D019 YMg3 | HSE | V/N 25.2 A^3/atom
MgZn2CdS2Se2 (Pm) | GGA-PBEsol | V/N 22.9 A^3/atom
lithium azide (R-3m) | GW (G₀W₀@HSE06) | calculated Eg 7.66 eV
Zr4AsO2S (P-6m2) | r²SCAN | volumetric mass density 6.767 g cm⁻³ | mean nearest-neighbor separation 2.408 Å | lattice parameter a 3.470 Å | c lattice constant 11.86 Å | mean O-site bond distance (CN = 6) 2.313 Å
Mg2CdZn3O6 (P3m1) | MS1 | hole eff. mass (directional harmonic avg.) 1.161 mₑ
LiZrPtIn (F-43m), -1% biaxial strain in the (001) plane | AM05 | V/N 16.8 A^3/atom
NaAlSe2 (P-3m1) | BEEF-vdW | V/N 21.6 A^3/atom; vs measured: NaAlSe2 (C2/c): volume 24.88 Å³/atom (diffraction)
ZnAt2 (P4_2/nmc) | optB86b-vdW (remark: without LO-TO splitting) | highest-frequency Γ mode without LO–TO splitting 193 1/cm
NiSi2 (Fm-3m) | MS0 | V/N 13.1 A^3/atom; vs measured: volume 13.17 Å³/atom (diffraction)
YWN3 (R3c), uniaxially strained by -2% along [11-20] | DD-PBE0+SOC | calculated Eg 1.91 eV
GaBNAs (P-6m2) | r²SCAN (remark: doubtful: it includes the strain energy of another functional's geometry) | E_form 0.11 eV per atom
TiRuAl2 (F-43m) | r²SCAN | lowest q = 0 optical phonon frequency ν_opt (minus sign if imaginary) 193.8 1/cm | average κL at 300 K 14.86 W/(m·K) | average κL at 300 K (isotopically pure) 15.33 W/(m·K)